Simulation summary

formula & space group & case & method & remark & result & lab value \\
\hline
GeSiTi2Zr2 & C2/m, monoclinic & (2,2) superlattice & DFT (PBEsol) & - & energy of formation -0.70 eV per atom & - \\
CuFeNi3Y & P-6m2, hexagonal & - & DFT (PBEsol) & - & energy of formation -0.22 eV per atom & - \\
GeSSe & - & 2D form & HSE03 & doubtful & ionization potential 6.32 eV & - \\
Sc2Ta2AuAg & Cm & - & DFT (PBE) & - & mean distance from Ta to its 12 nearest neighbours 3.001 Å & - \\
Cd4S2SeTe & P-4m2, tetragonal & (1,1) superlattice & SCAN & - & mean electron mass 0.10 electron masses & - \\
Cl2Pd & C2/c, monoclinic & - & PBE+rVV10L & doubtful: it includes the strain energy of another functional's geometry & energy of formation -0.53 eV per atom & Cl2Pd (phase not stated): formation enthalpy = -199 kJ/mol (298 K) \\
Mn2CuCoSnGe & P-6m2 & 1 + 1 superlattice & DFT (PBE) & - & volume 14.2 Å³ per atom & - \\
Br6Cs2W & Fm-3m, cubic & - & DFT (PBEsol) & - & volume 32.6 Å³ per atom & volume = 34.34 Å³/atom (diffraction) \\
AgCl2Na & Pmmn, orthorhombic & (2,2) superlattice & DFT (PBEsol) & doubtful & hole mass (harmonic mean over directions) 1.251 m_e & - \\
CNNbTa & Pmm2, orthorhombic & (1,1) superlattice & DFT (r2SCAN) & - & mean distance from C to its 6 nearest neighbours 2.236 Å & - \\
Mn6ZnHgCN & P4/mmm & 2 + 2 superlattice & MACE-MPA-0 (machine-learned potential) & - & energy of formation -0.10 eV per atom & - \\
MoTe2 & - & 2D form, 180°-twisted bilayer, Te-on-Mo stacking & rev-vdW-DF2 & - & lattice constant a 3.531 Å; mean distance to the nearest neighbour 2.729 Å; height between the outermost atoms 10.66 Å; spacing of the two layers' centres 7.036 Å & - \\